Simulation summary

1. CdHg3STe3 [Amm2], +2% biaxial strain in the (001) plane, other dimensions held: optPBE-vdW calculated Eg 0.00 eV
2. Rb2AgTlF6 [C2/m]: M08-SO calculated lowest direct band-gap energy E_dir 5.946 eV
3. Ca2FeO3Cl [P4/nmm]: optB88-vdW density of states N(E) averaged over approximately EF ± 0.4 eV 0.384 states/eV per atom, spin polarization around the Fermi energy -71.38 %, highest spin magnetic moment among all atomic sites 3.475 Bohr magnetons; vs experiment: ordered moment = 3.89 μB (for Fe, at 4 K, by neutron diffraction, on a powder)
4. Cu2SiTe3 [Cm], Cm site ordering: HSE06 calculated Eg 0.00 eV
5. In6Al3GaP10 [Pm], -4.5% biaxial strain in the (100) plane: HSE06 calculated Eg 1.47 eV
6. Ti5MoCu4 [P4/mmm]: HSE06 calculated Eg 0.00 eV
7. AgAlPbS4 [C2]: r²SCAN ΔEf -0.52 eV per atom
8. Rh5GaAs [P4/mmm]: r²SCAN density of states N(E) averaged over approximately EF ± 0.2 eV 0.744 states/eV per atom
9. V2Ir3Zn [P4/mmm]: PBEsol mass density 15.23 g/cc, average nearest-neighbor distance 2.599 Å, lattice parameter along the a axis 2.776 Å, c 10.53 Å, mean distance d_avg of the 12 nearest atoms from the V site 2.668 Å
10. Zr4Rh4SbAs3 [P-43m], -2.25% uniaxial strain along [001]: r²SCAN average volume per atom 19.1 Å3/atom
11. CaV2O6 [C2/m], -1.2% biaxial strain in the (001) plane: HSE06 average volume per atom 14.9 Å3/atom
12. Ti6CrNi5 [Cmmm]: PBEsol+DMFT largest paramagnetic-state d-shell local moment at long times 0.177 Bohr magnetons, largest instantaneous d-shell magnetic moment 1.891 Bohr magnetons, m*/m_band 1.285
13. Sr2MgI6 [C2/m]: r2SCAN+D3(BJ) lattice parameter along the a axis 16.09 Å, b 4.522 Å, c 10.71 Å, mass density 4.192 g/cc, average nearest-neighbor distance 3.090 Å, conventional unit cell angle β 102.3 deg
14. SO2 [Aea2], at 6 GPa: PBEsol+D3(BJ) electron effective mass 1.70 m0
15. MgAu2F12 [P-4m2], at 2 GPa: r2SCAN+D3(BJ) average volume per atom 14.1 Å3/atom
16. C6H14CuN4O12 [P-1]: HSE06+D3(BJ) (remark: doubtful: it includes the strain energy of another functional's geometry) ΔEf -0.86 eV per atom
17. Hf4C2AsSe [P-6m2]: r²SCAN density of states N(E) averaged over approximately EF ± 0.2 eV 0.312 states/eV per atom
18. Be2PN3 [Cmc2_1]: LDA calculated lowest direct band-gap energy E_dir 5.010 eV
19. Nb2Ir3Ru3 [P-3m1]: r²SCAN elastic modulus C33 563.8 GPa, elastic modulus C44 149.1 GPa, ν (Hill average) 0.285, longitudinal sound velocity vl (polycrystalline) 5.857 km s⁻¹, isotropic aggregate VS 3.212 km s⁻¹, θD from the mean sound velocity 435.5 K
20. MgHg3STe3 [Amm2]: N12 compression modulus 39 GPa
21. CaAgSb [Pnma], (001) plane strained biaxially by +1.5%: LDA R at 589 nm 49.46 %, n(589 nm) 4.706, k (589 nm) 2.166, n(193 nm) 1.240, k (193 nm) 1.784
22. CuHfF6 [R-3]: TM density of states N(E) averaged over approximately EF ± 0.2 eV 0.551 states/eV per atom, spin polarization around the Fermi energy -100 %, highest spin magnetic moment among all atomic sites 0.807 Bohr magnetons
23. NiPt5Cu4 [P4/mmm]: PBEsol+DMFT largest paramagnetic-state d-shell local moment at long times 0.455 Bohr magnetons, largest instantaneous d-shell magnetic moment 1.075 Bohr magnetons, m*/m_band 1.257
24. AgAu2Pb [Cmc2_1], (100) plane strained biaxially by -0.75%: N12 (remark: doubtful) density of states N(E) averaged over approximately EF ± 0.2 eV 0.368 states/eV per atom
25. NbMoSiC3 [P3m1]: PET-OMat-S (machine-learned potential) (remark: without LO-TO splitting) highest-frequency Γ mode without LO–TO splitting 823 cm^-1
26. Ru3Ge [Pm-3m]: PBEsol (remark: without LO-TO splitting) highest-frequency Γ mode without LO–TO splitting 213 cm^-1
27. CsNa2BiSe4 [I-42m]: PBEsol (remark: without LO-TO splitting) highest-frequency Γ mode without LO–TO splitting 205 cm^-1
28. TiTaCr4 [F-43m]: SevenNet-0 (machine-learned potential) lowest optical phonon frequency at Γ (imaginary shown as negative) 121.2 cm^-1
29. Sn2O [P4_2/mnm]: r²SCAN mass density 6.478 g/cc, average nearest-neighbor distance 2.322 Å, lattice parameter along the a axis 6.524 Å, c 3.052 Å, mean distance d_avg of the 3 nearest atoms from the Sn site 2.502 Å
30. Be2Zn3S5 [R3m], at 10 GPa: TASK calculated Eg 3.62 eV
31. Nb5Mn4Ru [P4/mmm], +1% biaxial strain in the (001) plane: PBEsol calculated Eg 0.00 eV
32. BaMgSeSO8 [R3], at 7.5 GPa: HSE06 lattice parameter along the a axis 4.853 Å, c 21.19 Å, mass density 4.617 g/cc, average nearest-neighbor distance 1.693 Å, shortest Se nearest-neighbour distance 1.628 Å, longest Se bond length in the first coordination shell 1.640 Å